Calculations on V_P^{0} in tetragonal RaCd2P2 [I4/mmm, No. 139] (supercell size: 25 atoms, reference: pure elements) with HSE (remark: doubtful: it includes the strain energy of another functional's geometry) yield a formation energy of 2.02 eV.
With HSE, we obtain for Ta_Fe^{0} in cubic TaFe4In [F-43m, No. 216] (24-site supercell) a net spin moment of the cell of 31.53 μB and a largest spin moment on one atom of 2.679 μB.
With MGGAC, we obtain for the (100) surface of LiCdPSe4 [I-4] (9.3 Å film) an electron affinity of 3.72 eV.
With HLE16, we obtain for Rb4Ag2PAs [Amm2] an electron effective mass of 0.36 m_e.
With rVV10, we obtain for trigonal V2CS2 [P-3m1, No. 164] an elastic constant C33 of 74.88 GPa, an elastic constant C44 of 18.58 GPa and a Poisson's ratio (Hill average) of 0.238.
With PET-OMat-S (machine-learned potential), we obtain for orthorhombic Fe5Ag2Pt2Ni [Pmm2, No. 25] a shear modulus (Hill average) of 85.72 GPa, a Young's modulus (Hill average) of 212.8 GPa, a highest zone-centre vibration of the computed cell of 260.0 cm⁻¹, a Poisson's ratio (Hill average) of 0.241, a longitudinal speed of sound in a polycrystal of 4.620 km/s and a transverse speed of sound in a polycrystal of 2.698 km/s.
With r²SCAN, we obtain for Ti substituting for Ru in RuH [Fm-3m] (1 in 16) a substitution energy of -2.55 eV.
With DFT-LDA, we obtain for Hg_Zn in orthorhombic Ca5Zn2Al [Fmmm, No. 69] (1/8 substitution) (remark: doubtful: it includes the strain energy of another functional's geometry) a substitution energy of -0.88 eV.
Calculations on Ba_Sr in rhombohedral SrTiO3 (STO) [R-3c, No. 167] (1/8 substitution) with DD-RSH-CAM+SOC yield a calculated widest gap near the Fermi level of 4.432 eV and a calculated gap between filled and empty levels of 4.432 eV. Experiment gives undoped SrTiO3 (Pm-3m) a band gap of 3.2 eV (powder, photoelectrochemical photocurrent spectrum).
With GGA-PBEsol, we obtain for V_Pt^{0} (site 1 of 2) in tetragonal FePt3Ni12 [I4/mmm, No. 139] (32-site supercell) a density of states within about 0.4 eV of the Fermi level of 1.361 states/eV per atom, a spin polarisation near the Fermi level of -52.08 %, a net spin moment of the cell of 22.82 μB and a largest spin moment on one atom of 2.882 μB.
With SG4, we obtain for trigonal La6Co2Pd [P-31m, No. 162] a density of states within about 0.2 eV of the Fermi level of 0.991 states/eV per atom.
With DFT-LDA, we obtain for V_Sc^{0} (6-fold site) in monoclinic Sc5NCl8 [C2/m, No. 12] (28-site supercell) (remark: doubtful) a net spin moment of the cell of 0.000 μB and a largest spin moment on one atom of 0.000 μB.
Calculations on monoclinic Sc2V2AsP3O16 [Cm, No. 8] with PET-OMat-S (machine-learned potential) yield a transverse speed of sound in a polycrystal of 4.007 km/s and an elastic Debye temperature of 578.2 K.
With GGA-PBEsol, we obtain for a (110) thin film of Ir4Rh4Ni (approximately 11 Å thick, indexed in the ordered unit cell, with Pd on the outermost Ir sites) a mean distance to the nearest neighbour of 2.610 Å, a height between the outermost atoms of 9.358 Å and a distance from a replaced site to the nearest atom of the rest of the film of 2.639 Å.
Calculations on tetragonal LaYSbO2 [I4mm, No. 107] with BEEF-vdW yield a density of states within about 0.4 eV of the Fermi level of 0.167 states/eV per atom.
With r²SCAN, we obtain for Au_i^{0} in tetragonal Zr4Au3In [P4/mmm, No. 123] (32-site supercell) a largest shift of a host atom of 1.551 Å.
With r²SCAN, we obtain for orthorhombic ZrPdGe [Pnma, No. 62] a shear modulus (Hill average) of 83.76 GPa, a Young's modulus (Hill average) of 214.0 GPa, a Poisson's ratio (Hill average) of 0.278, a longitudinal speed of sound in a polycrystal of 5.582 km/s, a transverse speed of sound in a polycrystal of 3.097 km/s and an elastic Debye temperature of 398.4 K.
With HSE, we obtain for a (010)-oriented surface of orthorhombic LiCNS [Pnma, No. 62] (d_slab = 7.3 Å) a surface energy of 0.04 J/m2.
With BEEF-vdW, we obtain for a (110)-oriented surface of tetragonal La3Zn2Al [P4/mmm, No. 123] (d_slab = 7.8 Å) (remark: doubtful) a density of states within about 0.2 eV of the Fermi level of 0.964 states/eV per atom.
Calculations on V_N^{0} (next to 3 Al and 1 Ga) in cubic GaAl6BN8 [F-43m, No. 216] (32-site supercell) with r²SCAN (remark: doubtful: the moment doesn't fit the electron count, so bands are partly filled on this k-mesh) yield a net spin moment of the cell of 0.888 μB and a largest spin moment on one atom of 0.120 μB.
With HSEsol, we obtain for gahnite (zinc aluminate) a calculated widest gap near the Fermi level of 5.885 eV and a calculated gap between filled and empty levels of 5.885 eV.
With MACE-MPA-0 (machine-learned potential), we obtain for Zn_Sn (site 1 of 2) in orthorhombic Mn2FeSn3 [Cmmm, No. 65] (1/18 substitution) a substitution energy of 0.84 eV.
With GGA-PBEsol, we obtain for Mn substituting for Cu in SrCu4Sn [F-43m] (1 in 16) (remark: doubtful: the moment doesn't fit the electron count, so bands are partly filled on this k-mesh) a calculated gap between filled and empty levels of 0.000 eV.
Calculations on triclinic Ru2TaNbC3 [P-1, No. 2] with r²SCAN yield a formation energy of -0.20 eV/atom.
Calculations on Cr_Fe (13-fold site) in cubic Fe5Al8 [I-43m, No. 217] (1/10 substitution) with MS-PBEl yield a density of states within about 0.4 eV of the Fermi level of 0.407 states/eV per atom, a spin polarisation near the Fermi level of -30.41 % and a largest spin moment on one atom of 2.452 μB.
Calculations on V_Cl^{0} (6-fold site) in tetragonal Rb2NaIrCl6 [I4/m, No. 87] (supercell size: 30 atoms, reference: pure elements) with PET-OMat-S (machine-learned potential) yield a formation energy of 2.94 eV.
Calculations on a (10-10)-oriented surface of trigonal In2AlPAs2 [P-3m1, No. 164] (d_slab = 13.4 Å) with r²SCAN+SOC yield a work function of 4.63 eV.
With GGA-PBEsol, we obtain for the (100) surface of Pb7S2Se2Te3 [P-1] (8.9 Å film) an electron affinity of 4.18 eV.
With vdW-DF3-opt1, we obtain for CaPb2Te3 [Immm] a hole mass (harmonic mean over directions) of 0.168 m_e.
With HSE, we obtain for Cd_Tl in orthorhombic TlO4Br [Pnma, No. 62] (1/4 substitution) a calculated widest gap near the Fermi level of 1.968 eV and a calculated gap between filled and empty levels of 0.000 eV.
With HISS, we obtain for Mg_Al (site 2 of 5) in trigonal In3Al5N6P2 [P3m1, No. 156] (1/15 substitution) a density of states within about 0.4 eV of the Fermi level of 0.048 states/eV per atom.
Calculations on a neutral Hf vacancy (site 6 of 7) in Hf7TaC6N2 [Cm] (48-atom cell) with r²SCAN yield a density of states within about 0.4 eV of the Fermi level of 0.181 states/eV per atom.